[r²SCAN+U] PrMn2O5 (Pbam): bulk modulus = 167 GPa
[r²SCAN+rVV10] defect chalcopyrite mercury gallium selenide (I-4): largest acousto-optic figure of merit for longitudinal sound = 19.39 10⁻¹⁵ s³/kg, largest Brillouin figure n⁷p²/ρv = 559 10⁻⁹ m² s/kg, change of the mean refractive index with pressure = 11.96 10⁻³ per GPa, largest stress-optic coefficient = 41.27 per TPa
[r²SCAN+rVV10] Ga4Bi3As (P-43m), (331) surface: surface energy = 0.64 J/m2
[r²SCAN+D4] ikunolite (Bi4S3): volume = 28.9 Å³/atom; vs expt.: volume 27.83 Å³/atom (diffraction)
[r²SCAN+rVV10] CdZn2O3 (Cc): lattice thermal conductivity along a at 300 K by the Boltzmann equation in r2SCAN = 9.83 W/(m K), lattice thermal conductivity along b at 300 K by the Boltzmann equation in r2SCAN = 8.23 W/(m K), lattice thermal conductivity along c at 300 K by the Boltzmann equation in r2SCAN = 9.53 W/(m K), free path beyond which half of the heat is carried at 300 K by the Boltzmann equation in r2SCAN = 45.1 nm, mean lattice thermal conductivity with one isotope of each element at 300 K by the Boltzmann equation in r2SCAN = 9.51 W/(m K), share of the heat-carrying phonons' scattering that is by four-phonon collisions at 300 K by the Boltzmann equation in r2SCAN = 12.0 %
[a photodiode's simulation (drift-diffusion, with HSE06's gap and AMSET on r²SCAN's bands)] pyrite platinum diphosphide: photodiode bandwidth = 73.94 GHz, bandwidth-efficiency product = 73.20 GHz, saturation current density = 15804.3 A/cm², quantum efficiency at 530 nm = 99 %
[r²SCAN+rVV10] Mg2RuSi (P6_3/mmc): shear modulus = 53 GPa, Young's modulus = 136 GPa
[Boltzmann equation in r²SCAN+rVV10] ordered PbSe0.5S0.5 (R-3m): share of the lattice thermal conductivity that is tunnelling between modes at 300 K by the Boltzmann equation in r2SCAN = 17.60 %, ratio of the best direction's lattice thermal conductivity to the worst's at 300 K by the Boltzmann equation in r2SCAN = 1.05, lattice thermal conductivity in its worst direction at 300 K by the Boltzmann equation in r2SCAN = 1.35 W/(m K), mean width of the phonons, as a share of their frequency, at 300 K by the Boltzmann equation in r2SCAN = 7.59 %, mean lattice thermal conductivity at 300 K by the Boltzmann equation in r2SCAN = 1.37 W/(m K)
[r²SCAN+rVV10] scandium aluminate perovskite (Pnma): largest acousto-optic figure of merit for longitudinal sound = 0.16 10⁻¹⁵ s³/kg, largest Brillouin figure n⁷p²/ρv = 5.9 10⁻⁹ m² s/kg, change of the mean refractive index with pressure = -0.33 10⁻³ per GPa, largest stress-optic coefficient = 1.37 per TPa
[Boltzmann equation in the hybrid HSE06] ScGa(BO3)2 (R-3): share of the lattice thermal conductivity that is tunnelling between modes at 300 K by the Boltzmann equation in HSE06 = 3.00 %, ratio of the best direction's lattice thermal conductivity to the worst's at 300 K by the Boltzmann equation in HSE06 = 1.18, lattice thermal conductivity in its worst direction at 300 K by the Boltzmann equation in HSE06 = 12.27 W/(m K), mean width of the phonons, as a share of their frequency, at 300 K by the Boltzmann equation in HSE06 = 1.20 %, mean lattice thermal conductivity in HSE06 at 300 K = 13.78 W/(m K)
[the Bethe-Salpeter equation for an X-ray absorption spectrum (on r²SCAN's bands)] ordered AgTe0.5S1.5 (Cc) (remark: at one of S's 3 sites): cross-section at the first peak of the S K edge by the Bethe-Salpeter equation = 0.26 Mb
[r2SCAN] Zr2AlN (P63/mmc): density = 5.66 g/cm³, energy above competing phases = 55 meV/atom, states at Fermi level = 0.37 per eV per atom
[HSE06] BaSrCeBiO6 (P-1): computed band gap = 1.23 eV
[Meep, on r²SCAN+U with the gap of HSE06] NaCu5O2(SeO3)2Cl3 (Pnma): wire-grid extinction ratio at 193 nm = 8.2 dB, wire-grid transmittance at 193 nm = 60 %
[r2SCAN] AgCu2AsTe4 (I-42m): density = 6.08 g/cm³, energy above competing phases = 15 meV/atom, cohesive energy = 2.88 eV/atom, states at Fermi level = 0.17 per eV per atom
[HSE06] ZnScGaO4 (P4122): computed least direct gap = 5.12 eV